Calculated properties

| Crystal | Symmetry | System | Functional | Remark | Result | observed |
|---|---|---|---|---|---|---|
| TiNbO4 | P4/mmm, tetragonal | - | MACE-MPA-0 (machine-learned potential) | - | elastic constant C44 14.34 GPa | - |
| Au | Fm-3m | - | r2SCAN+rVV10 | - | elastic constant C44 31.39 GPa | C44 = 42.3 GPa |
| Ga3P2As | I-4m2, tetragonal | using the In3P2As cell parameters | PBEsol | doubtful | elastic constant C44 35.29 GPa; Poisson's ratio (Hill average) -0.010; longitudinal speed of sound in a polycrystal 4.203 km/s; transverse speed of sound in a polycrystal 2.987 km/s; elastic Debye temperature 324.0 K | - |
| WTeO6 | P4/mmm, tetragonal | - | MACE-MPA-0 (machine-learned potential) | - | elastic constant C44 65.54 GPa; Poisson's ratio (Hill average) 0.228; longitudinal speed of sound in a polycrystal 7.277 km/s; transverse speed of sound in a polycrystal 4.320 km/s; elastic Debye temperature 588.0 K | - |
| BiLiO3 | R-3c, rhombohedral | - | SevenNet-0+D3(BJ) (machine-learned potential) | - | elastic constant C44 60.21 GPa | - |
| Fe3CoPtNi | P4mm | - | EAM (force field) | doubtful: it relaxed to a cell whose proportions differ from the given one's by over 8% | elastic constant C44 120.6 GPa; Poisson's ratio (Hill average) 0.342 | - |
| BaSr2Hf3O9 | P4/mmm | - | MACE-MPA-0+D3(BJ) (machine-learned potential) | - | elastic constant C44 85.93 GPa; Poisson's ratio (Hill average) 0.249; longitudinal speed of sound in a polycrystal 6.254 km/s; transverse speed of sound in a polycrystal 3.616 km/s; elastic Debye temperature 493.6 K | - |
| Ru4SiGe3 | R3, rhombohedral | - | PET-OMat-S (machine-learned potential) | - | elastic constant C44 63.19 GPa | - |
| rock-salt NbC | - | - | PBE | - | elastic constant C44 166.6 GPa; Poisson's ratio (Hill average) 0.225; longitudinal speed of sound in a polycrystal 8.613 km/s; transverse speed of sound in a polycrystal 5.130 km/s; elastic Debye temperature 755.1 K | C44 = 150 GPa (rock salt, single crystal), Poisson's ratio = 0.21 (fcc), Debye temperature = 761 K (calorimetric, per gram-atom basis, average or preferred value, low-temperature heat capacity) |
| ScY2AlO6 | R3 | - | SevenNet-l3i5 (machine-learned potential) | - | elastic constant C44 70.46 GPa; Poisson's ratio (Hill average) 0.319; longitudinal speed of sound in a polycrystal 7.341 km/s; transverse speed of sound in a polycrystal 3.783 km/s; elastic Debye temperature 544.4 K | - |
| AuPt | R-3m, rhombohedral | - | MACE-MPA-0 (machine-learned potential) | - | elastic constant C44 25.59 GPa | - |
| GaNi2EuSi | I4mm, tetragonal | - | PET-OMat-S (machine-learned potential) | - | elastic constant C44 48.92 GPa | - |
| Tl2MoO6 | P-31m | - | PET-OMat-S (machine-learned potential) | - | elastic constant C44 50.37 GPa; Poisson's ratio (Hill average) 0.333; longitudinal speed of sound in a polycrystal 5.099 km/s; transverse speed of sound in a polycrystal 2.549 km/s; elastic Debye temperature 359.8 K | - |
| L12 Ir3V | - | - | PBEsol | - | elastic constant C44 290.1 GPa; Poisson's ratio (Hill average) 0.228; longitudinal speed of sound in a polycrystal 5.924 km/s; transverse speed of sound in a polycrystal 3.515 km/s; elastic Debye temperature 484.9 K | - |
| MgGeN2 | P3m1 | - | LDA | - | elastic constant C44 59.99 GPa; Poisson's ratio (Hill average) 0.270; longitudinal speed of sound in a polycrystal 7.486 km/s; transverse speed of sound in a polycrystal 4.204 km/s; elastic Debye temperature 613.8 K | - |
| TiBi2ScO6 | R3, rhombohedral | - | SevenNet-l3i5 (machine-learned potential) | - | elastic constant C44 31.56 GPa; Poisson's ratio (Hill average) 0.258; longitudinal speed of sound in a polycrystal 3.556 km/s; transverse speed of sound in a polycrystal 2.030 km/s; elastic Debye temperature 282.7 K | - |